Computed values

According to TPSS, Mg2NiO4 [Cmmm] (remark: doubtful: it includes the strain energy of another functional's geometry) has an E_form of -1.98 eV atom⁻¹. According to rev-vdW-DF2, Be substituting for N in CN [Pnnm] (6.25% Be) (remark: doubtful: the moment doesn't fit the electron count, so bands are partly filled on this k-mesh) has a total spin moment per cell of 0.868 Bohr magnetons and a largest local magnetic moment (spin contribution) of 0.178 Bohr magnetons. According to HSE06, the Sb_Mg defect in Mg2C3 (magnesium sesquicarbide) [C2/m] (1 in 24) has a theoretical largest gap near EF of 1.664 eV and a theoretical occupied-unoccupied gap of 0.000 eV. According to rMS-RPBEl, the (010) surface plane of Cs2PbSbH [P2_1/m] (11.6 Å film) (remark: doubtful: it includes the strain energy of another functional's geometry) has an E_surf of 0.22 J/m^2. According to mBEEF, the Br_Se defect in RbAg3Se2 [P-3m1] (1 in 12) has a total spin moment per cell of 1.001 Bohr magnetons and a largest local magnetic moment (spin contribution) of 0.152 Bohr magnetons. At the OFR2 level, Ni substituting for Ga in wurtzite GaAs [P63mc] (1 in 18) (remark: doubtful: it includes the strain energy of another functional's geometry) shows an energy of substitution of 1.51 eV. At the PET-OMat-S (machine-learned potential) level, KH2MnPO5 [Pmn21] (remark: not the ground state) shows a lowest optical phonon frequency at Γ (imaginary shown as negative) of 77.22 1/cm. When YCo5 (P6/mmm) is measured, a = 4.942, c = 3.976 Å (diffraction). According to PBEsol, CaCu5-type YCo5 has an a-axis lattice constant of 4.831 angstrom and a lattice parameter c of 3.891 angstrom. According to PBEsol+SOC, TbPtP [P-6m2] has a D(E) averaged from about 0.2 eV below to about 0.2 eV above EF of 2.608 states/eV per atom, a largest local magnetic moment (spin contribution) of 5.705 Bohr magnetons and a largest orbital moment magnitude on any atom of 1.633 Bohr magnetons. According to PBEsol, Rh3CrAs4 [Pm] has a cell volume per atom of 15.0 Å³/atom. According to HISS, the (100) surface plane of Sc4GeO8 [C2/m] (10.1 Å film) has an electron affinity of 3.57 eV. At the MACE-MPA-0 (machine-learned potential) level, CsNa2TaSeS3 [Cm] shows an incompressibility of 19 GPa. According to HSE06, Sr3Mn2NiO9 [P-3m1] (remark: doubtful: it includes the strain energy of another functional's geometry) has an excess enthalpy over a mechanical mixture of Pm-3m SrNiO3 and Pm-3m SrMnO3 of 12.09 meV per atom. At the PET-OMat-S (machine-learned potential) level, Hf2CN [I4_1/amd] shows a cell volume per atom of 12.1 Å³/atom. According to optB88-vdW, the (010) surface plane of MgCd2Hg2Te5 [Imm2] (4.6 Å film) has an ionization energy of 5.46 eV. According to PBEsol, the neutral Zr_Pd defect (site 4 of 4) in Zr2Pd9Ge [P4/mmm] (24-atom cell, from the pure elements) has a formation energy of 0.43 eV.